At the r²SCAN level, CaZnSi (P63/mmc) shows a formation energy of -0.5 eV per atom.
According to r²SCAN, KAuTe (Pmma) has a formation energy of -0.8 eV per atom.
According to r²SCAN with independent particles and HSE06's gap, ordered Hf0.5Zr0.5O2 (P21/c) has an electronic permittivity by independent particles of 4.17, a Abbe number of 39.1, a spread of the onset of absorption between polarisations of 0.13 eV and an absorption coefficient at 589 nm of 0.00 per μm.
At the r²SCAN level, SrPH (R3m) shows a formation energy of -0.9 eV per atom.
According to HSE06, Pb2MoO5 (C2/m) has a theoretical band gap of 3.8 eV. As measured, it has a band gap of 4.25 eV (single crystal, optical absorption edge).
At the r²SCAN level, LiAuIn4 (I422) shows a width of the hyperbolic range of photon energy of 0.00 eV, a chroma C* of 1, a lightness L* of 94, a redness a* of -1, a yellowness b* of 1 and a least plasma energy over polarisations of 7.48 eV.
At the r²SCAN+rVV10 level, CaZnIn2 (I4/mcm) shows a density of 5.95 g/cm³, an energy above competing phases of 162 meV/atom, a cohesive energy of 2.60 eV/atom and a states at Fermi level of 0.48 per eV per atom.
At the r²SCAN+rVV10 level, Sb2SiO5 (C2/c) shows a density of 5.33 g/cm³, an energy above competing phases of 27 meV/atom and a cohesive energy of 5.11 eV/atom.
According to r²SCAN, cubic Ag2MoO4 has a hole mass in the heaviest direction of 3.80 mₑ, a holes' distance to the next band at their edge of 0.00 eV, an electrons' least distance to the next band, among the states near their edge of 0.46 eV and a holes' least distance to the next band, among the states near their edge of 0.00 eV.
According to HSE06, Tl2SnBr2F4 (C2/m) has a theoretical least direct gap of 4.60 eV.
At the HSE06 level, polar LiOsO3 shows a theoretical band gap of 1.7 eV.
At the Boltzmann equation in r²SCAN level, LiTm2PS2 (P-3m1) (temperature: 300) shows a mean width of the phonons, as a share of their frequency, in r2SCAN at 300 K of 8.6 %.
According to a learned potential, harmonic, on a structure that the potential relaxed and DFT didn't, BaCaTi2O6 (I4mm) has a lowest optical phonon at Γ (negative if imaginary) by a learned potential of -76 cm⁻¹, a highest phonon at Γ without the LO shift by a learned potential of 841 cm⁻¹, a lowest phonon among the waves that double the cell (negative if imaginary) by a learned potential of -18 cm⁻¹, a most imaginary phonon (negative, or 0 if there is none) by a learned potential of -76 cm⁻¹ and a top of the phonon spectrum by a learned potential of 841 cm⁻¹.
At the r²SCAN+rVV10 level, Li2ZnGa (R-3m) shows a net magnetic moment of 0.0 μB per atom.
At the HSE06 level, P4O6S4 (R3c) shows a theoretical band gap of 5.5 eV.
According to G0W0@r²SCAN (with r²SCAN's spin-orbit coupling added), Ra2ScSbO6 (Fm-3m) has a theoretical least direct gap by G0W0 with spin-orbit coupling of 5.59 eV and a theoretical excess of the least direct gap over the band gap by G0W0 with spin-orbit coupling of 0.00 eV.
At the r²SCAN+D4 level, Sc2(CN2)3 (C2/m) shows a net magnetic moment of 0.0 μB per atom.
At the r²SCAN+rVV10, averaged at 300 K level, YP12I3 (P-1) shows a mean hole mass of 0.41 mₑ.
According to r²SCAN, BaMoCoAs2 (I-4m2) has a volume of 21 Å³ per atom.
According to r²SCAN+rVV10, Ba2GeS4 (Pnma) has a volume of 27 Å³ per atom. Experimentally, it has a volume of 26.92 Å³/atom (diffraction).
At the r²SCAN+rVV10 level, tetragonal BiOI (P4/nmm) shows a density-of-states mass of the electrons of 0.76 mₑ, an electron mass in the lightest direction of 0.21 mₑ, an electron mass in the heaviest direction of 15.23 mₑ, an electrons' distance to the next band at their edge of 0.63 eV, a density-of-states mass of the holes of 3.72 mₑ and a hole mass in the lightest direction of 0.51 mₑ.
According to HSE06 with spin-orbit coupling, rock-salt SrTe (Fm-3m) has an excess of the least direct gap over the band gap by HSE06 with spin-orbit coupling of 0.85 eV and a narrowing of HSE06's band gap by spin-orbit coupling of 0.30 eV.
At the r²SCAN+D4 level, Li4SeBr2 (Amm2) shows a formation energy of -1.5 eV per atom.
At the r²SCAN level, LiTiIn2 (Cmmm) shows a formation energy of -0.3 eV per atom.